monoclinic zinc tungstate [No. 13] (using the r²SCAN-relaxed structure) was studied in r²SCAN with independent particles and HSE06's gap, where absorption reaches 1 per μm, where its theoretical optical energy gap equals 4.55 eV.
orthorhombic potassium trihydrogen selenite [No. 60] (at the r2SCAN+rVV10 geometry) was studied in r²SCAN+rVV10 with independent particles and HSE06's gap, where absorption reaches 1 per μm, where its theoretical optical energy gap equals 6.13 eV. When it is measured, the optical gap is 4.9 eV (single crystal, 298 K, approximate value, optical absorption edge).
demicheleite-(I) (BiSI) [Pnma] (on the r2SCAN+rVV10 structure) was studied in G0W0 and the Wannier-Mott model, for the lowest exciton, which may be dark or indirect (remark: with the binding by the Wannier–Mott model), where its theoretical optical energy gap equals 2.63 eV. Measurements on it find an optical gap of 1.58 eV (light polarised E perpendicular to c).
orthorhombic Ag2O2Pd [No. 71] (using the r²SCAN-relaxed structure) was studied in r²SCAN with independent particles and HSE06's gap, where absorption reaches 1 per μm (remark: by direct transitions alone, 1.30 eV above the indirect gap), where its theoretical optical energy gap equals 2.42 eV.
Within r²SCAN+U with independent particles and r²SCAN+U's gap, where absorption reaches 1 per μm, NiO [Fm-3m] (on the r2SCAN+U structure) (remark: by direct transitions alone, 0.42 eV above the indirect gap) is found to have a theoretical optical energy gap of 3.86 eV. As measured, NiO (Fm-3m) has a band gap of 4.2 eV (probably optical gap).
BiSbTeSe2 [R3m] (on the r2SCAN+rVV10 structure) was studied in r²SCAN+rVV10 with independent particles and HSE06's gap, where absorption reaches 1 per μm, where its theoretical optical energy gap equals 0.92 eV. Measurements on BiSbTeSe2 (alloy, R-3m) find a band gap of 0.16 eV (300 K, onset of infrared transmittance).
beta-CdP2 [P43212] (on the r2SCAN structure) was studied in r²SCAN with spin-orbit coupling, by independent particles and with the shift to HSE06's gap, where absorption reaches 1 per μm (remark: by direct transitions alone, 0.29 eV above the indirect gap), where its theoretical optical energy gap equals 2.42 eV. When it is measured, the band gap is 2.02 eV (single crystal, 293 K).
OsTe2 [Pa-3] (on the HSE06 structure) was studied in r²SCAN with independent particles and HSE06's gap, where absorption reaches 1 per μm (remark: by direct transitions alone, 0.22 eV above the indirect gap), where its theoretical optical energy gap equals 0.78 eV.